{"formula": "hexagonal Nb3O6Y", "sg": "P-62m, no. 189", "xc": "r²SCAN", "shear elastic modulus [GPa]": 102, "Young's modulus [GPa]": 256}
{"formula": "Tl3CaCdTa3O14", "sg": "C2/c", "xc": "GGA-PBEsol", "D_calc [g/cm³]": 8.80, "energy above the convex hull of competing phases [meV per atom]": 28}
{"formula": "rhombohedral C2GdKO6 (10-14)", "sg": "R-3, no. 148", "xc": "r²SCAN", "surface energy γ [J/m²]": 0.38}
{"formula": "hexagonal B16Mg7Tm", "sg": "P6/mmm, no. 191", "xc": "r²SCAN", "compression modulus [GPa]": 156}
{"formula": "Lu5Ge3", "sg": "Pnma", "xc": "r²SCAN", "ΔH_f [eV/atom]": -0.82, "expt.": "Lu5Ge3 (P63/mcm): formation enthalpy -745 kJ/mol (give or take 0.023, at 298 K)"}
{"formula": "La2Ni2In", "sg": "Cmmm", "xc": "r²SCAN", "ΔH_f [eV/atom]": -0.45}
{"formula": "monoclinic FO2V (110)", "sg": "C2/c, no. 15", "xc": "r2SCAN+U+rVV10", "surface energy γ [J/m²]": 0.35}
{"formula": "rock-salt BaO", "sg": "Fm-3m, no. 225", "xc": "r2SCAN+rVV10", "area-weighted mean surface energy from the Wulff construction [J/m²]": 0.53, "fractional area of the dominant set of symmetry-equivalent faces on the Wulff polyhedron [%]": 100, "flatness of the equilibrium crystal habit": 1, "elongation of the Wulff shape": 1, "sphericity Ψ of the equilibrium particle shape": 0.81, "formation energy of a 5 nm nanoparticle [eV/atom]": -2.728}